Formula	Space group	System	Method	Remark	Result	expt.
SnGe	P6₃mc, hexagonal	-	PET-MAD-S 1.6 (machine-learned potential)	-	ΔH_f 0.03 eV per atom	-
Mn₂STe	P2₁/m, monoclinic	-2.4% axial strain along [001] at fixed cross-section	PBE	-	mean nearest-neighbor separation 2.611 Å; shortest Mn–neighbor distance in the first coordination shell 2.543 Å; distance from Mn to its farthest first-shell neighbor 2.865 Å	-
Sc4Se3Te3	P2/m	-	PBE+D3(BJ)	doubtful: the gap is so narrow that the bands may be inverted	electron effective mass 0.37 m₀	-
Ti2Ag	I4/mmm	+3% uniaxial strain along [110]	r2SCAN	-	electronic density of states near the Fermi level (within about 0.2 eV) 0.527 states/eV per atom; mean carrier speed at the Fermi energy 3.955 10⁵ m/s; total energy per atom referenced to zero strain 3.009 meV atom⁻¹; uniaxial tensile stress (negative in compression) 2.079 GPa	-
In₂GaAl₃N₆	Cm, monoclinic	ε_biax = -1.5% in the (001) plane	PBE	-	distance from In to its farthest first-shell neighbor 2.185 Å; ε_zz (z normal to the (001) plane) 1.117 %	-
YVN₂Br₂	R3m, rhombohedral	under 0.5 GPa pressure	PBE+D3(BJ)	-	ΔV/V_0 -1.263 %	-
α-Ga₂O₃	-	-1% strain applied along the [0001] axis	PBEsol	-	electron effective mass 0.23 m₀	Ga2O3 (alpha (corundum, rhombohedral), R-3c): electron mass = 0.297 m_e (film, in the basal plane, infrared ellipsometry)
Pb₂SbNbO₆	Amm2, orthorhombic	+2% biaxial (010) strain at constant perpendicular cell length	PBE	-	calculated E_g 1.86 eV	-
Hf2Ti2AlN5	Imm2	-	LDA	-	electronic density of states near the Fermi level (within about 0.2 eV) 0.304 states/eV per atom	-
C	-	two-dimensional crystal, ε_yy = +2%, other strain components zero, y in-plane and ⊥ shortest lattice vector	PBE	-	lowest optical phonon frequency at Γ (imaginary shown as negative) 870.8 cm-1	-
SnSb₂O₆	R3, rhombohedral	+1.5% strain applied along the [112̄0] axis	HSE06@PBE	-	calculated E_g 2.26 eV	-
Hf₂ZrTiS₈	-	two-dimensional crystal	r2SCAN	-	electron affinity χ 5.56 eV	-
Zn₂SbBr	P3m1, trigonal	at the lattice parameters of Zn₂AsBr	rev-vdW-DF2	-	electronic density of states near the Fermi level (within about 0.2 eV) 0.155 states/eV per atom	-
CaTiO3	R-3	-	PBEsol	doubtful	m_h* (harmonic average over directions) 2.087 m₀	-
Ru₃Si	Fm3̄m, cubic	-	RPBE+SOC	-	electronic density of states near the Fermi level (within about 0.2 eV) 1.308 states/eV per atom; mean carrier speed at the Fermi energy 2.029 10⁵ m/s; maximum local spin moment 1.006 μB	-
PtCu₂Al₂	R3m, rhombohedral	-	PBEsol	-	average volume per atom 13.7 Å³/atom	-
Mg5Zn2O7	I4/mmm	-	PBE	-	ΔH_f -2.32 eV per atom	-
Ti₂N₂O	Cmc2₁, orthorhombic	-	PBEsol	-	electron effective mass 0.91 m₀	-
Ti₆IrAg	Pm3̄, cubic	-	PBE	doubtful: it includes the strain energy of another functional's geometry	ΔH_f -0.25 eV per atom	-
rhombohedral BaTiO3	R3m	-	PBEsol	-	average volume per atom 12.9 Å³/atom	volume = 12.83 Å³/atom (diffraction)
beta-HfNCl	-	ε_biax = +0.5% in the (0001) plane	r²SCANh	-	calculated E_g 3.18 eV	unstrained HfNCl (β, R-3m): band gap = 3.5 eV (indirect, approximate)
zinc-blende GaN	F-43m	-0.75% biaxial strain in the (001) plane	LDA	-	calculated E_g^dir 1.578 eV	unstrained GaN (cubic, F-43m): band gap = 3.3 eV
BaCo₂SbAsO₈	R3, rhombohedral	-	PBE	-	maximum local spin moment 2.562 μB	-
rock-salt VC	Fm3̄m, cubic	-	PET-MAD-S 1.6 (machine-learned potential)	-	average volume per atom 8.9 Å³/atom	volume = 9.14 Å³/atom (diffraction)